Computed values

compound & space group & system & functional & remark & result & lab value \\
\hline
trigonal HfW$_3$Se$_6$Te$_2$ & P3m1 & - & PBE+D3(BJ) & - & formation energy per atom -0.54 eV/atom & - \\
hexagonal Pt$_2$Mn$_3$Mo$_3$ & P-6m2 & uniaxial strain ∥ [1-100]: +2.4% & LAK & - & near-Fermi-level density of states (DOS, window half-width ≈ 0.2 eV) 0.831 states/eV per atom & - \\
monoclinic Al$_4$Ni$_2$CoTi & Pm & - & PET-OMat-S (machine-learned potential) & - & bulk modulus K 107 GPa & - \\
B2 MgLa & Pm-3m & - & SCAN & - & mean atomic volume 31.3 A^3/atom & volume = 31.29 Å³/atom (diffraction) \\
hexagonal CuCo & P-6m2 & - & DFT-r2SCAN & doubtful: it includes the strain energy of another functional's geometry & formation energy per atom 0.12 eV/atom & - \\
orthorhombic Al$_3$PAs$_2$ & Imm2 & uniaxial strain ∥ [010]: -0.5% & DFT-PBEsol & - & lowest Γ-point phonon frequency excluding acoustic modes (imaginary reported as negative) 91.58 1/cm; average electronic part of the relative permittivity 9.115; direction-averaged n(0) 3.019 & - \\
trigonal Ga$_3$PAs$_2$ & P3m1 & uniaxial strain ∥ [1-100]: -3% & GFN1-xTB (tight binding) & - & mean atomic volume 23.1 A^3/atom & - \\
trigonal AlGa$_2$PAs$_2$ & P3m1 & - & DFT-PBE & - & lowest Γ-point phonon frequency excluding acoustic modes (imaginary reported as negative) 56.82 1/cm & - \\